DFT-r2SCAN predicts that Na2CdCl4 (space group C2/m, No. 12) has a volume of 23.6 Å³ per atom. DFT-PBEsol predicts that Sr2Pd3ZnGe4 (space group P-4m2) has a volume of 19.4 Å³ per atom. TM gives CdHgTiSe4 (space group I-4, No. 82) a volume of 26.8 Å³ per atom. WC predicts that MoRu (space group R-3m, No. 166) has a volume of 14.5 Å³ per atom. DFT-PBEsol predicts that Ba2SrV2O8 (space group R-3m, No. 166) has a volume of 15.1 Å³ per atom. r²SCAN+D3(BJ) gives NbMo2S3Se3 (space group P3m1, No. 156) (-0.5% uniaxial strain parallel to [1-100]) a volume of 19.5 Å³ per atom. PET-OMat-S (machine-learned potential) gives Ti3Cu (space group Pm-3m, No. 221) a volume of 15.7 Å³ per atom. In experiments on Ti3Cu (P4/mmm), the volume is 15.53 Å³/atom (diffraction). PET-OMat-S (machine-learned potential) predicts that MgScAu (space group P-62m) (remark: doubtful: it relaxed to a cell whose proportions differ from the given one's by over 8%) has a volume of 20.4 Å³ per atom. DFT-r2SCAN gives IrAgNi2Al4 (space group I4mm) a volume of 13.3 Å³ per atom. DFT-PBEsol gives K7Au5Sb4O16 (space group P2, No. 3) a volume of 15.6 Å³ per atom. DFT-PBEsol gives ordered MnSe0.5Te0.5 (space group P3m1, No. 156) (remark: not the ground state) a volume of 27.4 Å³ per atom. DFT-PBEsol predicts that RbAu2PSe4 (space group I222, No. 23) (under biaxial strain of +2.25% in the (001) plane) has a volume of 28.7 Å³ per atom. SevenNet-0+D3(BJ) (machine-learned potential) predicts that Hf2SnSiO8 (space group Imm2, No. 44) has a volume of 11.3 Å³ per atom. DFT-PBEsol predicts that MgLa2N (space group P63/mmc) has a volume of 25.3 Å³ per atom. GFN1-xTB (tight binding) predicts that 1T-niobium(IV) sulfide (at 1 GPa) has a volume of 15.1 Å³ per atom. PET-MAD-S 1.6+D3(BJ) (machine-learned potential) predicts that germanium carbide (space group P3m1, No. 156) (at 2 GPa) has a volume of 11.7 Å³ per atom. rVV10 gives B2Sb4N3P3 (space group P3m1, No. 156) a volume of 18.2 Å³ per atom. MS-PBEl gives VRh3 (space group Pm-3m, No. 221) (under biaxial strain of +0.8% in the (001) plane) a volume of 13.5 Å³ per atom. Experimentally, unstrained VRh3 (Pm-3m) has a volume of 13.55 Å³/atom (diffraction). DFT (LDA) gives ordered Cd0.5Hg0.5Te (space group P4/mmm, No. 123) a volume of 26.2 Å³ per atom. SevenNet-0 (machine-learned potential) predicts that Na4AuI5 (space group R-3m, No. 166) has a volume of 32.8 Å³ per atom. DFT-PBEsol predicts that KLiNb2S6 (space group R3, No. 146) (under biaxial strain of +2% in the (10-10) plane) has a volume of 25.9 Å³ per atom. PET-OMat-S (machine-learned potential) gives LaNi2Ga (space group P6_3/mmc, No. 194) a volume of 18.3 Å³ per atom. DFT-r2SCAN gives tungsten digermanide (space group P6_222, No. 180) a volume of 15.1 Å³ per atom. DFT-PBEsol gives Li2HgSiSe3Te (space group Cc, No. 9) a volume of 25.4 Å³ per atom.